First-principles data

- Sn2NbS6 (C2/m): HSE06+D3(BJ) mean density of states in a window of roughly ±0.4 eV centred on EF 0.163 states/eV per atom
- AlMn2Si (P4/mmm), Si-site Ga, sublattice concentration 1/8: PET-OMat-S (machine-learned potential) ΔE_sub 0.9 eV
- BaMnWO6 (P312), (11-20) surface, 5.1 Å film: SevenNet-l3i5 (machine-learned potential) surface energy σ 0.6 J m⁻²
- rhombohedral Bi2Te3, Bi-site Na, sublattice concentration 1/14: r2SCAN+rVV10 theoretical largest Eg near the Fermi energy 0.830 eV, theoretical occupied-unoccupied gap 0.000 eV; vs observed: undoped Bi2Te3 (R-3m): band gap = 0.14 eV (300 K, optical absorption)
- Ga4Ir5Ru (110) surface (P4/mmm), d_slab = 8.0 Å: SevenNet-l3i5 (machine-learned potential) surface energy σ 1.7 J m⁻²
- Co2Pt2NiAl (P4mm), (110) surface, 7.6 Å film: DFT-r2SCAN vacuum work function 4.9 eV
- CoIrRu2 (P-6m2), Co-site Pt, Pt doping level: 12.5%: DFT-PBEsol lattice constant a 2.676 angstrom, lattice parameter c 16.74 angstrom, average of the 12 shortest interatomic distances from the doping site 2.640 angstrom, lattice volume change on a per-atom basis 1.047 %
- AlTiN (100) surface (I-4m2), d_slab = 8.3 Å: HSEsol mean density of states in a window of roughly ±0.2 eV centred on EF 0.360 states/eV per atom
- Bi5InCa2 (I4/mmm), neutral Bi vacancy defect (next to 8 Bi and 4 Ca), simulation box of 32 atoms: DFT-r2SCAN average outward movement of the atoms coordinating the defect site -0.108 angstrom, largest displacement of a host atom 0.185 angstrom
- Co8RuFeZr2 (P-4m2): PBEsol+DMFT largest long-lived d-shell local moment in the paramagnetic state 2.662 μB, largest instantaneous d-shell magnetic moment 2.841 μB
- Mg12RhIn3 (P4/mmm), Ga substituting for In (site 2 of 2), 1 in 6: optB88-vdW mean density of states in a window of roughly ±0.4 eV centred on EF 0.436 states/eV per atom
- AuPd2RhSc4 (10-10) surface (R-3m), d_slab = 4.0 Å: DFT-r2SCAN vacuum work function 3.2 eV
- KH2MnPO5 (Pmn21): LDA+U (remark: not the ground state) orientationally averaged effective hole mass (harmonic average) 2.140 m_0, largest atomic spin magnetic moment 4.673 μB
- InAl2P3 (Cc), As substituting for P (site 3 of 3), 1 in 24: DFT-HSE06 (remark: doubtful: the cell isn't fully relaxed) ΔE_sub 0.2 eV
- α-UB2C (001) surface, d_slab = 12.2 Å: DFT-HSE06 mean density of states in a window of roughly ±0.2 eV centred on EF 0.590 states/eV per atom
- BiAlS2 (P2/c): PET-OMat-S (machine-learned potential) (remark: without LO-TO splitting) ω_max(Γ) 403 cm^-1
- Mg3Au12In (P4/mmm), neutral Mg vacancy (site 2 of 2), 32-atom cell, from the pure elements: DFT-PBEsol formation energy E_f 2.0 eV
- Ag2NiCo5 (Cm): AM05 mean density of states in a window of roughly ±0.4 eV centred on EF 1.071 states/eV per atom, DOS spin polarization near EF -66.02 %, largest atomic spin magnetic moment 1.620 μB
- ZnCu2Au (I4/mmm): PBEsol+D3 (remark: doubtful: it includes the strain energy of another functional's geometry) formation enthalpy -0.2 eV/atom
- B3NPAs (Cm), (010) surface, 7.4 Å film: DFT-HSE06 theoretical electronic band gap 2.0 eV
- GaTi3 (Pm-3m): SG4 volume per atom 16 Å³ per atom; vs observed: GaTi3 (P63/mmc): volume = 16.54 Å³/atom (diffraction)
- ordered FrNa0.25Li0.75Te (I-42m): DFT-HSE06 ΔE_mix vs. P4/nmm FrNaTe and P4/nmm FrLiTe 8.645 meV/atom
- BiSnIn (I4mm): PET-OMat-S (machine-learned potential) formation enthalpy 0.0 eV/atom
- Al5Ge (Cmmm), neutral Al-on-Ge antisite, 36-atom cell, Ge-rich: DFT-HSE06 (remark: doubtful: it includes the strain energy of another functional's geometry) formation energy E_f -0.6 eV